Within the RPA on formation and cohesion (on r2SCAN's orbitals), HgAl2S4 in Fd-3m, No. 227 is found to have an atomisation energy per atom within the random phase approximation (RPA) of 3.60 eV/atom and a random-phase-approximation (RPA) formation energy of -1.06 eV/atom.
The (110) surface of Tc2FeAl3 in Pmmm, No. 47 was studied in r²SCAN, where its work function φ equals 4.47 eV.
Within r2SCAN+DMFT at 600 K with a fixed double counting, paramagnetic, NbSe4 in P4/mcc is found to have a DMFT gap in the paramagnetic phase of 0.0 eV, an effective mass enhancement from dynamical mean-field theory of 1.06, an instantaneous on-site magnetic moment m_inst (DMFT) of 1.651 μ_B and a long-time local moment from DMFT of 0.08 μ_B.
LiScO2 (lithium scandate) in R-3m, No. 166 was studied in HSE06, where its calculated E_g^dir equals 6.52 eV.
Within r²SCAN, WZ gallium arsenide is found to have an E_f of -0.44 eV/atom. Experimentally, GaAs (F-43m) has a formation enthalpy of -87.8 kJ/mol (at 298 K, by tin solution calorimetry).
Ba2LuBiO6 in R-3, No. 148 was studied in r²SCAN, where its net magnetic moment μ equals 0.00 Bohr magnetons per atom.
Within r2SCAN+U, GaCrF6 in R-3, No. 148 is found to have a modulus of rigidity of 48 GPa and a modulus of elasticity in tension of 105 GPa.
Within r²SCAN, Sc2SCl2 in C2/m, No. 12 is found to have a V/N of 21.5 Å³/atom.
C3H5NS2 in P-1, No. 2 was studied in HSE06, where its calculated E_g^dir equals 3.82 eV.
Within r²SCAN, the (210) surface of FeCo2B in Pnma, No. 62 is found to have a surface energy σ of 2.74 J/m^2.
ZnMnTi2O6 in R3, No. 146 was studied in r2SCAN+U, where its bulk elastic modulus equals 182 GPa.
Ti2CuGa in P4/mmm, No. 123 was studied in r²SCAN, where its calculated band gap E_g equals 0.00 eV.
Ta2Cr2C3 in R-3m, No. 166 was studied in r²SCAN, where its net magnetic moment μ equals 0.00 Bohr magnetons per atom.
HfNi2B2 in I4/mmm was studied in r²SCAN, where its bulk elastic modulus equals 254 GPa.
Bi2Si3O9 in P6_3/m, No. 176 was studied in the RPA on the bulk modulus (on r2SCAN's orbitals), where its bulk modulus K calculated within the RPA equals 60.3 GPa.
D024 ZrPt3 in P63/mmc was studied in r²SCAN, where its net magnetic moment μ equals 0.00 Bohr magnetons per atom.